DFT results

Formula, Space group, Case, Method, Remark, Result, experimental value
tetragonal Bi1 La14 Mg1, P4/mmm, "neutral V_La center (site 5 of 5), 32-atom supercell, elemental reference states", HSE06, doubtful: it includes the strain energy of another functional's geometry, formation energy 1.1 eV, -
(10-11) rhombohedral Ni2 Sn3 surface, R-3c, 10.5 Å slab, LDA, -, work function 4.4 eV, -
(11-20) trigonal Ni1 P2 Si1 surface, P3m1, 5.2 Å slab, r2SCAN, -, surface energy 1.0 J/m², -
(010) monoclinic Be2 Mg1 Te3 surface, Cc, 18.9 Å slab, r2SCAN, -, electron affinity 3.1 eV, -
Hf6IrPt, Pm-3, -, r2SCAN, -, density of states within about 0.4 eV of the Fermi level 1.018 states/eV per atom; energy of mixing from Hf3Pt and Hf3Ir in the Pm-3n structure 3.359 meV/atom, -
antifluorite Li2S, Fm-3m, "Zn_Li center, on 1 of 32 sublattice sites", LDA, doubtful, net spin moment of the cell 0.000 μB; largest spin moment on one atom 0.000 μB, -
(0001) hexagonal close-packed Ba surface, -, 10.7 Å slab, r2SCAN, -, surface energy 0.3 J/m², -
chalcopyrite CuGaSe2, -, -, DSH, -, calculated widest gap near the Fermi level 1.898 eV; calculated gap between filled and empty levels 1.898 eV, band gap = 1.7 eV (chalcopyrite)
triclinic La3 O7 Ta1, P-1, "Cl_O center (site 6 of 7), on 1 of 28 sublattice sites", PBEsol, -, net spin moment of the cell 1 μB; largest spin moment on one atom 0.205 μB, -
CaZn2Al2, P4/nmm, -, PET-OMat-S (machine-learned potential), -, shear modulus (Hill average) 24.52 GPa; Young's modulus (Hill average) 64.36 GPa; elastic constant C11 81.14 GPa; elastic constant C12 33.12 GPa; elastic constant C13 51.65 GPa; elastic constant C33 86.71 GPa, -
orthorhombic S5 Se3 Zn8, Pmm2, "neutral V_Se center (site 2 of 2), 32 atoms/cell", PBEsol+D3(BJ), -, calculated widest gap near the Fermi level 1.628 eV; calculated gap between filled and empty levels 1.628 eV, -
Ga4SiO8, C2/m, -, HSE06, -, calculated smallest direct gap 4.613 eV, -
Mo1 Si2, -, "(101) surface slab, t ≈ 12 Å, outermost Si atoms replaced with As", HSE06, -, calculated band gap 0.0 eV, -
triclinic Ni12 P5, P-1, "neutral Ni_P center (10-fold site), P-rich limit, 34-atom supercell", PBEsol, -, formation energy 3.2 eV, -
monoclinic Cu4 Hf3 Si4, C2/m, "neutral Cu_Hf center (6-fold site), 33-atom supercell, elemental reference states", PET-OMAD-S (machine-learned potential), -, formation energy 2.8 eV, -
(10-10) hexagonal Ag3 Sn1 surface, P6_3/mmc, 10.3 Å slab, r2SCAN, -, surface energy 0.7 J/m², -
(10-10) hexagonal Ga2 Ru1 Sc6 surface, P-62m, 19.8 Å slab, HSE12, -, calculated band gap 0.0 eV, -
orthorhombic Si6 V2 W1, C222, -, LDA, -, density of states within about 0.4 eV of the Fermi level 0.415 states/eV per atom, -
monoclinic Bi2 Ge3 S6, Cm, "As_S center (site 3 of 6), on 1 of 18 sublattice sites", LDA, doubtful: it includes the strain energy of another functional's geometry, substitution energy 0.5 eV, -
(311) fluorite CaF2 surface, -, 8.2 Å slab, LDA, -, electron affinity 1.8 eV, -
Nb2Sn2Te3S3Se2, Cm, -, LDA, -, density of states within about 0.4 eV of the Fermi level 0.435 states/eV per atom, -
monoclinic Mn1 Se4 Sn1, C2/m, "neutral V_Sn center, 36-atom supercell, elemental reference states", r2SCAN+rVV10, doubtful, formation energy 3.8 eV, -
(10-10) hexagonal Sc3 Si2 Zn4 surface, P-62m, 22.2 Å slab, PBEsol, -, density of states within about 0.2 eV of the Fermi level 0.380 states/eV per atom, -
tetragonal Co4 Cu1, I4/mmm, "neutral V_Co center (next to 12 Co), Cu-rich limit, 25-atom supercell", PET-OMat-S (machine-learned potential), -, formation energy 1.9 eV, -
(001) orthorhombic Au2 Nb1 surface, Cmcm, 4.8 Å slab, HSE06, -, density of states within about 0.2 eV of the Fermi level 0.309 states/eV per atom, -
rhombohedral Fe3 Mn1 Si4, R3, "Co_Fe center, on 1 of 12 sublattice sites", HSE06, -, density of states within about 0.4 eV of the Fermi level 0.270 states/eV per atom; spin polarisation near the Fermi level -12.66 %; net spin moment of the cell 22.87 μB; largest spin moment on one atom 2.710 μB, -
Pt2Ag5, -, "(100) film, about 9 Å thick ({310} on the underlying cubic axes)", r2SCAN, -, calculated band gap 0.0 eV, -
CsCl-type RuSi, Pm-3m, "Zn_Ru center, on 1 of 16 sublattice sites", PBEsol, -, density of states within about 0.4 eV of the Fermi level 0.226 states/eV per atom, -
(010) orthorhombic Au3 In1 Mg2 Y3 surface, Amm2, 19.5 Å slab, r2SCAN+D3(BJ)+SOC, doubtful: it includes the strain energy of another functional's geometry, surface energy 1.7 J/m², -
tetragonal Co1 Pd3, I4/mmm, -, PBEsol, -, density of states within about 0.2 eV of the Fermi level 1.115 states/eV per atom; mean Fermi velocity 2.990 10⁵ m/s; spin polarisation near the Fermi level -60.10 %; largest spin moment on one atom 2.092 μB, "Co1 Pd3 (alloy, Fm-3m): ordered moment = 2 μB (for Co, neutron diffuse scattering)"
tetragonal Mg1 N2 Sn1, I-42d, "Ga_Sn center, on 1 of 8 sublattice sites", B3LYP, -, calculated gap between filled and empty levels 0.000 eV; largest spin moment on one atom 0.160 μB, -
Ti3MnRh4, P4/mmm, "neutral Ti vacancy (next to 4 Mn, 8 Rh and 2 Ti), 32-atom cell", PBEsol, not the ground state, density of states within about 0.4 eV of the Fermi level 0.788 states/eV per atom; spin polarisation near the Fermi level -5.41 %; net spin moment of the cell 17.03 μB; largest spin moment on one atom 3.753 μB, -